Computed values

| Compound | Symmetry | System | lab value | Functional | Remark | Result |
|---|---|---|---|---|---|---|
| ZnNiCoZr | F-43m, #216 | - | - | HSE06 | - | calculated E<sub>gap</sub> 0.00 eV |
| Zn<sub>7</sub>Pd<sub>2</sub>Sc<sub>3</sub> | C2/m, #12 | neutral Sc antisite on the Zn site (site 2 of 3), 36-atom supercell, referenced to the pure elements | - | SOGGA | doubtful: it includes the strain energy of another functional's geometry | defect formation enthalpy ΔH<sub>f</sub> 0.22 eV |
| BWO (Bi<sub>2</sub>WO<sub>6</sub>) | Aea2, #41 | - | Bi2WO6 (Pca21): formation enthalpy = -1441 kJ/mol (oxide-melt solution calorimetry) | r²SCAN | - | formation energy per atom -1.86 eV/atom |
| MoWTa<sub>2</sub> | P4/mmm, #123 | - | - | WC | doubtful: it includes the strain energy of another functional's geometry | formation energy per atom -0.15 eV/atom |
| zirconium monogermanide (ZrGe) | Cmcm, #63 | (010)-oriented surface, 10.1 Å slab | - | PBEsol | - | WF 3.45 eV |
| GaAlSeS | P3m1 | - | - | PBEsol+D3 | - | calculated E<sub>gap</sub> 1.42 eV |
| Au3Cu | Pmmn | - | - | HSE06 | - | electronic DOS in a window of about ±0.4 eV centered on the Fermi energy 0.237 states/eV per atom |
| (11-20) InAgSeTe surface | R3m, #160 | 8.9 Å slab | - | r²SCAN | - | surface formation energy 0.14 J/m^2 |